{"compound": "Al3As2Sb", "space_group": "P3m1, trigonal", "system": "[0001] axis strained uniaxially by -0.75%", "method": "DFT (PBEsol)", "remark": "without LO-TO splitting", "maximum zone-center phonon frequency (no LO-TO splitting) [cm-1]": 371}
{"compound": "cubic CdS", "space_group": "F-43m, cubic", "system": "4 GPa", "method": "DFT (PBEsol)", "remark": "without LO-TO splitting", "maximum zone-center phonon frequency (no LO-TO splitting) [cm-1]": 259, "lab value": "CdS (F-43m): highest zone-centre phonon 246 cm⁻¹ (film, 4.1 nm, 100 K, in situ resonant Raman)"}
{"compound": "Mo4SSeTe6", "space_group": "P3m1, trigonal", "system": "-0.8% isotropic strain within the (0001) plane", "method": "r²SCAN+rVV10", "atomic volume [Å³ per atom]": 24}
{"compound": "fct CoPt", "system": "6 GPa", "method": "DFT (PBEsol)", "net magnetization [μB per atom]": 1.1, "lab value": "CoPt (P4/mmm) at ambient pressure: net moment 1.2 μB/atom"}
{"compound": "Ge2Si3Sn", "space_group": "P3m1, trigonal", "system": "+1% (0001) biaxial strain, out-of-plane dimension fixed", "method": "r2SCAN meta-GGA", "remark": "without LO-TO splitting", "maximum zone-center phonon frequency (no LO-TO splitting) [cm-1]": 464}
{"compound": "KLiTe2", "space_group": "P63/mmc", "system": "at 2 GPa", "method": "DFT (PBE)", "remark": "without LO-TO splitting", "maximum zone-center phonon frequency (no LO-TO splitting) [cm-1]": 203}
{"compound": "Bi3SbTe6", "space_group": "Pm, monoclinic", "system": "uniaxial [100] strain of +2.4%, laterally clamped", "method": "r²SCAN+D3(BJ)", "average nearest-neighbour interatomic distance [Å]": 3.070, "minimum distance from Sb to its nearest neighbors [Å]": 2.970, "longest Sb–X distance (X = first-shell neighbor) [Å]": 3.284}
{"compound": "rock salt MgS", "space_group": "Fm-3m, cubic", "method": "DFT (PBE)", "atomic volume [Å³ per atom]": 18, "lab value": "volume 17.61 Å³/atom (diffraction)"}
{"compound": "HfNbN2", "space_group": "P4/mmm", "method": "PET-MAD-S 1.6 (machine-learned potential)", "C44 [GPa]": 33.75, "VRH Poisson's ratio": 0.341, "longitudinal acoustic velocity (polycrystalline average) [km/s]": 5.665, "aggregate shear-wave velocity V_S [km/s]": 2.785, "Debye temperature from elastic constants [K]": 415.9}
{"compound": "silver gallium oxide (Ag3GaO3)", "space_group": "R32, rhombohedral", "method": "WC", "formation energy per atom [eV atom⁻¹]": -0.5}
{"compound": "As2CsF12Tl", "space_group": "P-1, triclinic", "system": "-3.6% isotropic strain within the (001) plane", "method": "DFT (PBE)", "atomic volume [Å³ per atom]": 17}
{"compound": "chromium selenide (CrSe2)", "space_group": "P63/mmc, hexagonal", "system": "-2% isotropic strain within the (0001) plane", "method": "DFT-LDA", "energy difference ΔE with respect to the unstrained lattice [meV per atom]": 10.60, "mean biaxial stress (tension positive) [GPa]": -4.878}
{"compound": "lead zirconium titanium oxide (Pb3ZrTi2O9)", "space_group": "P-3m1, trigonal", "method": "MACE-MPA-0 (machine-learned potential)", "lowest zone-centre optic mode frequency (negative when imaginary) [cm-1]": -127.8}
{"compound": "intermetallic BaNbMnBi2", "space_group": "I-4m2, tetragonal", "method": "MS2", "net magnetization [μB per atom]": 0.4}
{"compound": "Co3Ni5Si3Ge", "space_group": "Pm", "method": "TPSS", "calculated band-gap energy [eV]": 0.0}
{"compound": "SSe3Sn6Te2", "space_group": "P3m1, trigonal", "method": "DFT (PBEsol)", "lowest zone-centre optic mode frequency (negative when imaginary) [cm-1]": 19.33}
{"compound": "indium gallium phosphide (InGa2P3)", "space_group": "Imm2, orthorhombic", "method": "HSE06@PBE", "calculated band-gap energy [eV]": 2.1}
{"compound": "Pb8Cd2S5Te5", "space_group": "Cm", "system": "+2% uniaxial strain along [100]", "method": "DFT (PBE)", "energy difference ΔE with respect to the unstrained lattice [meV per atom]": 1.665, "uniaxial stress (tension positive) [GPa]": 0.864}
{"compound": "BiMn2Sb", "space_group": "P-6m2, hexagonal", "method": "DFT-LDA", "net magnetization [μB per atom]": 1.7}
{"compound": "Hg2PbSeTe2", "space_group": "Imm2, orthorhombic", "method": "r2SCAN meta-GGA", "electron effective mass m* [m₀]": 0.22}
{"compound": "F2O2W", "space_group": "Pmc21, orthorhombic", "system": "-1% isotropic strain within the (100) plane", "method": "rev-vdW-DF2", "unit cell dimension a [Å]": 6.546, "unit cell dimension b [Å]": 3.847, "cell parameter along the c axis [Å]": 7.626, "mass density [g/cc]": 4.389, "average nearest-neighbour interatomic distance [Å]": 1.822, "minimum distance from W to its nearest neighbors [Å]": 1.780}
{"compound": "intermetallic WMo4", "space_group": "Fmmm, orthorhombic", "system": "+1% isotropic strain within the (001) plane", "method": "DFT (PBE)", "unit cell dimension a [Å]": 3.199, "unit cell dimension b [Å]": 4.529, "cell parameter along the c axis [Å]": 22.18, "mass density [g/cc]": 11.74, "average nearest-neighbour interatomic distance [Å]": 2.732, "minimum distance from W to its nearest neighbors [Å]": 2.740}
{"compound": "Mg2STe3Zn2", "space_group": "Pm, monoclinic", "system": "-0.8% isotropic strain within the (001) plane", "method": "DFT (PBEsol)", "longest Mg–X distance (X = first-shell neighbor) [Å]": 2.748, "lattice strain perpendicular to the (001) planes [%]": 0.540}
{"compound": "Bi2Ru2O7", "space_group": "Fd-3m", "system": "-1% biaxial strain in the (001) plane", "method": "DFT-LDA", "mass density [g/cc]": 9.325, "average nearest-neighbour interatomic distance [Å]": 2.025, "minimum distance from Bi to its nearest neighbors [Å]": 2.196, "longest Bi–X distance (X = first-shell neighbor) [Å]": 2.196}